DFT results

Within r2SCAN+D4, ZrIr (Pm-3m) is found to have an Ir spin magnetic moment m_s of 0.00 μB.
α-Li2IrO3 was studied in revPBE, where its Ir spin magnetic moment m_s equals 0.00 μB. In experiments on it, the ordered moment is 0.4 μB (for Ir, 5.9 K, neutron powder diffraction).
Within DFT (LDA), CsCl-type YIr is found to have an Ir spin magnetic moment m_s of 0.00 μB.
Within HSEsol, HoIr (#221) (remark: 4f moments left out) is found to have an Ir spin magnetic moment m_s of 0.26 μB.
α-Na2IrO3 was studied in PBE0, where its Ir spin magnetic moment m_s equals 0.49 μB. Experiment gives Na2IrO3 (C2/m) an ordered moment of 0.22 μB (single crystal, for Ir, single-crystal neutron diffraction).